TiPtS2Se2 (space group P-3m1), at 3 GPa by HSE06+D3(BJ) (remark: without LO-TO splitting) → highest Γ-point phonon frequency 370 cm-1
Ta3NbMo2 (space group P4/mmm) by SCAN → density of states within about 0.2 eV of the Fermi energy 0.895 states/eV per atom
KTaO3 (space group Pm-3m), +0.5% uniaxial strain along [110] by HSE06+BSE → n_BSE(589 nm) 2.381 [experiment: unstrained KTaO3 (Pm-3m): refractive index = 2.2256 (single crystal, at 633 nm, refractive index at 1539 nm)]
Ti2TaNbC4 (space group Pmm2) by MACE-MPA-0 (machine-learned potential) → frequency of the lowest Γ-point optical mode (negative values denote imaginary frequencies) 139.7 cm-1
Hf3ZrC2N2 (space group Cmmm) by LDA → density of states within about 0.2 eV of the Fermi energy 0.228 states/eV per atom
Sc2TiGeO7 (space group Cm) by LDA (remark: doubtful: the cell and its end members may not have kept one structure) → ΔH_mix relative to Sc2Ge2O7 (C2/m) and Sc2Ti2O7 (C2/m) -6.491 meV per atom
Na2GeN2 (space group I4/mmm), +1.5% equibiaxial strain in (100) by PBEsol → calculated smallest valence-to-conduction band gap at the same k-point 0.500 eV
HfCr5Ga2 (space group P-4m2) by HSE12s → density of states within about 0.2 eV of the Fermi energy 0.446 states/eV per atom
Ag2InBSe4 (space group I-4) by r2SCAN+D3(BJ) → mean atomic volume 23.1 Å^3/atom
Ba2RuRhGe2 (space group P-4m2) by HSE06 (remark: doubtful: it relaxed to a cell whose proportions differ from the given one's by over 8%) → mean atomic volume 29.2 Å^3/atom
NaSrP (space group P-62m) by r²SCAN → calculated smallest valence-to-conduction band gap at the same k-point 1.762 eV
Li2RaSiSe4 (space group I-42m) by PBEsol → mean atomic volume 25.4 Å^3/atom
FePt2In (space group P4/mmm) by PBEsol (remark: not the ground state; without LO-TO splitting) → highest Γ-point phonon frequency 244 cm-1
NaBeAs (space group P63/mmc) by AM05 → calculated smallest valence-to-conduction band gap at the same k-point 1.372 eV
Li2CdSiS2Te2 (space group Fmm2) by PBEsol (remark: doubtful) → ⟨ε_∞⟩ 6.329, orientationally averaged refractive index in the long-wavelength limit 2.516
LaZnAl (space group C2/m) by MS-PBEl → density of states within about 0.2 eV of the Fermi energy 0.699 states/eV per atom
Zn2Ga2O5 (space group R3m), -1.5% biaxial strain in the (10-10) plane by HSE06 (remark: without LO-TO splitting) → highest Γ-point phonon frequency 687 cm-1
NbVAl (space group Imma) by PBEsol → density of states within about 0.4 eV of the Fermi energy 0.879 states/eV per atom, highest phonon frequency at q = 0 for the cell used in the calculation 502.9 cm-1
AgSb3 (space group P4/mmm) by r²SCAN → mean atomic volume 25.3 Å^3/atom
CaB2SiO6 (space group R-3) by r²SCAN → E_form -2.90 eV per atom
In2AlGaAs2Sb2 (space group Pm), +1.5% equibiaxial strain in (001) by PET-OMAD-S (machine-learned potential) (remark: without LO-TO splitting) → highest Γ-point phonon frequency 317 cm-1
MgHfN2 (space group R-3m) by WC → calculated smallest valence-to-conduction band gap at the same k-point 2.340 eV
GdVO4 (space group P4/nbm) by CHGNet 0.3.0 (machine-learned potential) → frequency of the lowest Γ-point optical mode (negative values denote imaginary frequencies) 75.55 cm-1
ordered LiTe0.5S0.5 (space group Cm) by GW (G0W0 from HSE06) → calculated band-gap energy 2.17 eV